Q: What does r2SCAN give for the (112̄0) face of MgLa₂MnO₆ (No. 148) (11.0 Å film)?
A: The net magnetic moment μ is 0.3 Bohr magnetons per atom.

Task: estimate the LDA (VWN) result for PuSb (No. 225).
Answer: net magnetic moment μ 2.5 Bohr magnetons per atom
As measured, it has a saturation moment per atom of 0.34 μB (single crystal, 5 K, SQUID magnetization).

Task: estimate the BEEF-vdW result for Fe₃Co₂Ni₇ (No. 5).
Answer: net magnetic moment μ 1.3 Bohr magnetons per atom

Task: estimate the LDA result for NaLiCuF₆ (No. 149).
Answer: net magnetic moment μ 0.1 Bohr magnetons per atom